Simulation summary

Q: What does PBE+D3(BJ) give for trigonal VSn2S3Se3 [P3m1] (-3.6% uniaxial strain along [1-100], other dimensions held)?
A: The average nearest-neighbour interatomic distance is 2.533 Å, the minimum distance from S to its nearest neighbors is 2.527 Å and the longest S bond length in the first coordination shell is 2.564 Å.

As measured, unstrained InAs (cubic, F-43m) has a band gap of 0.36 eV (300 K).
Task: estimate the PBEsol result for zinc-blende InAs [F-43m] (-0.8% biaxial strain in the (001) plane).
Answer: theoretical bandgap 0.0 eV

Task: estimate the PET-OMat-S (machine-learned potential) result for orthorhombic InAlAsBi [Pmm2].
Answer: lowest optical phonon frequency at Γ (imaginary shown as negative) 46.38 cm^-1

Task: estimate the r²SCAN result for chalcopyrite CdSnSb2 (+1.5% biaxial strain in the (001) plane).
Answer: length of lattice vector a 6.669 Å, unit cell dimension c 12.75 Å, ρ 5.560 g/cm^3, average nearest-neighbour interatomic distance 2.845 Å, minimum distance from Cd to its nearest neighbors 2.845 Å and longest Cd bond length in the first coordination shell 2.845 Å

Q: What does MACE-MPA-0 (machine-learned potential) give for rhombohedral BiAlSe3 [R3c]?
A: The V/N is 26 Å³/atom.

Q: What does PBEsol give for B2 CsBr (-1.2% biaxial strain in the (110) plane)?
A: The E_strain is 1.220 meV atom⁻¹ and the average in-plane stress (σxx + σyy)/2 (tensile > 0) is -0.410 GPa.

Task: estimate the PBE+D3(BJ) result for monoclinic TiCl4 [P2/c] (on the lattice of HfCl4) (remark: doubtful).
Answer: conduction-band effective mass 6.37 m_0

Task: estimate the PBEsol result for hexagonal LaRh3B2 [P6/mmm].
Answer: DOS near EF (about ±0.2 eV) 0.546 states/eV per atom

Task: estimate the MACE-MPA-0 (machine-learned potential) result for ScWPt2 [Amm2] (remark: without LO-TO splitting).
Answer: highest phonon wavenumber at q = 0 (without LO–TO splitting) 200 cm^-1

Q: What does mBJ give for monoclinic NaCrO2 [C2/m] (-1.5% biaxial strain in the (001) plane) (remark: doubtful)?
A: The conduction-band effective mass is 2.00 m_0.

Task: estimate the r²SCAN result for orthorhombic Pb2TiRuO6 [Pmm2] (-1.6% biaxial strain in the (001) plane) (remark: doubtful: the k-mesh, or the interpolation on it, may be too coarse).
Answer: DOS near EF (about ±0.2 eV) 0.157 states/eV per atom and degree of spin polarisation around EF -75.31 %

Task: estimate the HSEsol result for tetragonal ScTaO4 [P-4m2] (at 6 GPa).
Answer: theoretical lowest direct band-gap energy E_dir 4.410 eV

When CdGa2O4 (Fd-3m) is measured, the formation enthalpy is -1355 kJ/mol (298 K).
Q: What does PBEsol give for spinel CdGa2O4 [Fd-3m] (remark: doubtful: it includes the strain energy of another functional's geometry)?
A: The formation enthalpy is -1.7 eV atom⁻¹.

Task: estimate the r²SCAN result for tetragonal Sr2PbRuO6 [P4/mmm].
Answer: net magnetization 0.3 Bohr magnetons per atom

In the lab, HfSe2 (P-3m1) shows a smallest direct gap of 2.02 eV (1T, reflectivity).
Q: What does GW (G₀W₀@PBE) give for 1T-HfSe2?
A: The theoretical lowest direct band-gap energy E_dir is 2.142 eV.

Task: estimate the PBEsol result for monoclinic Sn3SiO8 [P2] (+1% uniaxial strain along [100]).
Answer: V/N 11 Å³/atom

Q: What does PBEsol give for orthorhombic Be3ZnO4 [Amm2]?
A: The hole conductivity effective mass (directional harmonic mean) is 1.305 m_0.

In the lab, Sb (R-3m) shows a volume of 30.20 Å³/atom (diffraction).
Task: estimate the MS2 result for rhombohedral Sb [R-3m].
Answer: V/N 29 Å³/atom

Q: What does r²SCAN give for tetragonal SnWO5 [I4mm] (at 6 GPa)?
A: The V/N is 18 Å³/atom.

Task: estimate the MACE-MPA-0 (machine-learned potential) result for tetragonal TiPd2Mg [P4/mmm].
Answer: V/N 16 Å³/atom

Task: estimate the PBEsol result for SnSiO4 [F-43m].
Answer: GH 22.67 GPa, Hill Young's modulus EH 63.63 GPa, C11 124.3 GPa, C12 101.9 GPa, C44 36.23 GPa and ν (Hill average) 0.403

Task: estimate the PBEsol result for MgAgAs-type TiPtGe.
Answer: formation enthalpy -0.9 eV atom⁻¹

Task: estimate the PBEsol result for orthorhombic KYNiO3 [Imm2].
Answer: theoretical bandgap 0.2 eV

Q: What does PET-OMat-S (machine-learned potential) give for tetragonal Co9PtNi2 [P4/mmm]?
A: The GH is 97.63 GPa, the Hill Young's modulus EH is 242.0 GPa, the C11 is 234.4 GPa, the C12 is 116.0 GPa, the C13 is 117.3 GPa and the C33 is 223.3 GPa.

Task: estimate the revTPSS result for orthorhombic Pb2ZrTiO6 [Amm2].
Answer: hole conductivity effective mass (directional harmonic mean) 0.537 m_0

Q: What does PET-OMat-S (machine-learned potential) give for orthorhombic HfZrTaNb2N5 [Imm2]?
A: The V/N is 11 Å³/atom.

Q: What does SevenNet-l3i5 (machine-learned potential) give for hexagonal Sc2AlSb3 [P-6m2]?
A: The C11 is 79.40 GPa, the C12 is 43.11 GPa, the C13 is 53.38 GPa, the C33 is 80.24 GPa and the C44 is -14.39 GPa.

Q: What does r²SCAN+SOC give for rhombohedral Li2Sr6SbAsO12 [R-3] (+1.6% biaxial strain in the (11-20) plane)?
A: The conduction-band effective mass is 0.44 m_0.

Task: estimate the PBEsol result for tetragonal InGa2N3 [I-4m2] (-1% biaxial strain in the (001) plane) (remark: without LO-TO splitting).
Answer: highest phonon wavenumber at q = 0 (without LO–TO splitting) 656 cm^-1

Task: estimate the PET-OMat-S (machine-learned potential) result for hexagonal HfVN2 [P-6m2].
Answer: C44 83.53 GPa, ν (Hill average) 0.302, polycrystalline longitudinal sound velocity 6.423 km s⁻¹, S-wave velocity of the polycrystalline material 3.420 km s⁻¹ and Debye temperature from elastic constants 526.0 K

As measured, LiNbO3 (R3c) has a smallest direct gap of 3.8 eV (single crystal, optical absorption).
Task: estimate the r²SCAN result for ilmenite LiNbO3.
Answer: theoretical lowest direct band-gap energy E_dir 4.428 eV

Task: estimate the r²SCAN result for monoclinic Pb6S3SeTe2 [C2/m].
Answer: length of lattice vector a 22.76 Å, b-axis lattice constant 4.380 Å, unit cell dimension c 7.564 Å, ρ 7.807 g/cm^3, average nearest-neighbour interatomic distance 3.035 Å and conventional unit-cell parameter β 109.2 °